Simulation summary

crystal & space group & case & lab value & functional & remark & result \\
\hline
monoclinic Bi3SbSe3Te3(010) & Cm, No. 8 & 8.5 Å film & - & PBE & doubtful: it includes the strain energy of another functional's geometry & γ_surf 0.42 J/m² \\
ZrNF & F-43m & (110) surface, 3.6 Å film & - & HSE06 & - & theoretical lowest direct band-gap energy E_dir 4.887 eV \\
hexagonal tantalum diselenide & P6_3/mmc, No. 194 & sheet, 3 layers & TaSe2 (P63/mmc): work function 5.5 eV (film, 4 layers, in-situ ultraviolet photoemission) & PBE+D3(BJ) & - & workfunction 5.41 eV \\
InCu3O2 & R-3m & (0001) surface, 9.7 Å film & - & r2SCAN & - & electron affinity 4.41 eV \\